At the DFT (PBEsol) level, Ti3AuZn2 (P4mm) (remark: without LO-TO splitting) shows a highest optical phonon frequency at Γ of 292 1/cm.

At the DFT (PBEsol) level, orthorhombic BeCdSeTe (Pmm2) (remark: without LO-TO splitting) shows a highest optical phonon frequency at Γ of 463 1/cm.

At the PET-MAD-S 1.6+D3(BJ) (machine-learned potential) level, triclinic CsPbSe$_{3}$ (P$\bar{1}$) (remark: without LO-TO splitting) shows a highest optical phonon frequency at Γ of 250 1/cm.

At the DFT (r2SCAN) level, Si5C (P3m1) (at 4 GPa) (remark: without LO-TO splitting) shows a highest optical phonon frequency at Γ of 753 1/cm.

According to hybrid DFT (HSE06), TaPdGe2 (P4/nmm) (remark: without LO-TO splitting) has a highest optical phonon frequency at Γ of 260 1/cm.

According to DFT (r2SCAN), trigonal CaLaPt$_{2}$Zn$_{2}$ (P$\bar{3}$m1) (on the lattice of SrLaPt2Zn2) (remark: without LO-TO splitting) has a highest optical phonon frequency at Γ of 186 1/cm.

According to hybrid DFT (HSE06), tetragonal PdIn$_{2}$ (I4/mcm) (remark: doubtful: differences from other cells or methods may come from unequal k-meshes, smearings or other settings; without LO-TO splitting) has a highest optical phonon frequency at Γ of 192 1/cm.

At the PET-MAD-S 1.6 (machine-learned potential) level, hexagonal Zr$_{3}$Ti$_{3}$Ge$_{2}$As (P$\bar{6}$2m) (+1% biaxial strain in the (0001) plane) (remark: without LO-TO splitting) shows a highest optical phonon frequency at Γ of 282 1/cm.

According to DFT (PBEsol), In5Ga2P5As2 (R3m) (at 3 GPa) (remark: without LO-TO splitting) has a highest optical phonon frequency at Γ of 376 1/cm.

According to DFT (r2SCAN), rhombohedral barium titanate (remark: without LO-TO splitting) has a highest optical phonon frequency at Γ of 525 1/cm. Measurements on BaTiO3 (R3m) find a highest zone-centre phonon of 522 cm⁻¹ (single crystal, Raman scattering).

According to PET-MAD-S 1.6 (machine-learned potential), cubic titanium trialuminide (remark: without LO-TO splitting) has a highest optical phonon frequency at Γ of 362 1/cm.

At the DFT (PBEsol) level, hexagonal CaRhP (P6$_{3}$/mmc) (remark: without LO-TO splitting) shows a highest optical phonon frequency at Γ of 369 1/cm.

At the PET-OMat-S (machine-learned potential) level, cubic TiIrRhCd (F$\bar{4}$3m) (remark: without LO-TO splitting) shows a highest optical phonon frequency at Γ of 198 1/cm.

At the DFT (r2SCAN) level, Nb2W3Mo4 (P-3m1) (+1% biaxial strain in the (0001) plane, other dimensions held) (remark: without LO-TO splitting) shows a highest optical phonon frequency at Γ of 244 1/cm.

At the DFT (PBEsol) level, KVF2Cl2 (P4/mmm) (remark: without LO-TO splitting) shows a highest optical phonon frequency at Γ of 505 1/cm.

At the hybrid DFT (HSE06) level, monoclinic gadolinium pyrosilicate (C2/m) (at 20 GPa) (remark: without LO-TO splitting) shows a highest optical phonon frequency at Γ of 1083 1/cm.